Calculated properties

an optimally tuned hybrid (PBE-based, with a spin-orbit correction) gives KReO4 [I41/a] an offset of the lowest direct gap above the band gap, calculated with the optimally tuned hybrid of 0.00 eV.
r2SCAN+rVV10 predicts that Ti3GaO [Pm-3m] has a formation energy per atom of -1.37 eV per atom.
Ziman's formula (on r2SCAN's electron-phonon coupling, with PBEsol's spin-orbit correction) gives Ca₂Tl₂N [P3̄m1, #164] (spin-orbit: if heavy) a temperature coefficient of the phonon-limited resistivity at 300 K (r2SCAN, with any spin-orbit correction) of 0.339 % per K.
r2SCAN predicts that K₂W₂O₇ [P2₁/c, #14] has a volumetric mass density of 5.78 g cm⁻³, an energy relative to competing phases of -20 meV per atom and an atomization energy per atom of 5.81 eV per atom.
r2SCAN predicts that the (110) surface plane of Sr₂ZnAl₇ [P4̄m2, #115] has a WF of 3.69 eV.
r2SCAN predicts that YZrNi₂P₂ [P6₃/mmc, #194] has a formation energy per atom of -1.31 eV per atom.
Boltzmann equation in r2SCAN+rVV10 gives Ag₂CdSnTe₂Se₂ [Fmm2, #42] a relative coherence contribution to the lattice thermal conductivity at 300 K (BTE, r2SCAN) of 18.93 % and a mean fractional phonon linewidth ⟨Γ/ω⟩ at T = 300 K from vdW-corrected r²SCAN of 8.0 %.
HSE06 predicts that ordered Hg₀.₈Cd₀.₂Se [I4̄m2, #119] has a calculated minimum direct band gap of 0.09 eV.
full matrix elements in PBEsol, on HSE06's bands predicts that ZnBeO2 [I-42d] has a hole mobility calculated with full matrix elements of 15 cm²/Vs.
r2SCAN gives ordered Hf₀.₅Zr₀.₅TiSb [I4mm, #107] a bandwidth of hyperbolic dispersion of 0.00 eV, a CIELAB chroma of 6, a CIE L* of 75.6, an a* of 0.00, a color coordinate b* of 6 and a lowest principal plasma energy of 1.72 eV.
r2SCAN predicts that Mg4P6N12S [I-43m] has a volume of 12.4 Å3/atom. When it is measured, the volume is 12.37 Å³/atom (diffraction).
r2SCAN+U gives NiNb₂O₆ [C2/c, #15] a volumetric mass density of 4.28 g cm⁻³ and an energy relative to competing phases of 151 meV per atom.